First-principles data

B2AsSb (space group R3m), -1.5% uniaxial strain along [0001]
functional: PET-OMat-S+D3(BJ) (machine-learned potential)
mean atomic volume: 16 A^3/atom

D022 tantalum trialuminide
functional: DFT-PBE
mean atomic volume: 16 A^3/atom
lab value: volume = 15.75 Å³/atom (293 K, diffraction)